Simulation summary

r²SCAN+U run on monoclinic copper magnesium oxide (Cu2MgO4) (space group P2/c) finished: volume = 10.8 Å³ per atom
r2SCAN meta-GGA run on trigonal sodium strontium nitride (Na2Sr2N) (space group P-3m1) finished: volume = 33.3 Å³ per atom
r2SCAN meta-GGA run on L21 MgNi2Sn finished: volume = 14.3 Å³ per atom [experimental value: volume = 14.17 Å³/atom (diffraction)]
r²SCAN+rVV10 run on tetragonal lead magnesium selenide (Pb4MgSe5) (space group I4) finished: volume = 27.5 Å³ per atom
r2SCAN meta-GGA run on tetragonal Ti-Ni-Be-Ga compound TiNi6Be2Ga3 (space group P4mm) finished: volume = 11.1 Å³ per atom
r2SCAN meta-GGA run on orthorhombic zinc titanium tin nitride (Zn2TiSnN4) (space group Pmn21) finished: volume = 12.7 Å³ per atom
r2SCAN meta-GGA run on rhombohedral Ta-Ru compound Ta5Ru3 (space group R-3m) finished: volume = 16.1 Å³ per atom
r2SCAN meta-GGA run on cubic nickel indium oxide (Ni2InO4) (space group Fd-3m) finished: volume = 10.9 Å³ per atom
r2SCAN meta-GGA run on CsAgAuTaTe4 (space group Ama2) finished: volume = 36.6 Å³ per atom
r2SCAN meta-GGA run on tetragonal gadolinium vanadate (space group I41/amd) finished: volume = 13.8 Å³ per atom [experimental value: volume = 13.86 Å³/atom (293 K, diffraction)]
r2SCAN meta-GGA run on SrPt3Ga6 (space group P21/m) finished: volume = 19.1 Å³ per atom
r2SCAN meta-GGA run on Na5Ba2Te2 (space group P4/nmm) finished: volume = 44.4 Å³ per atom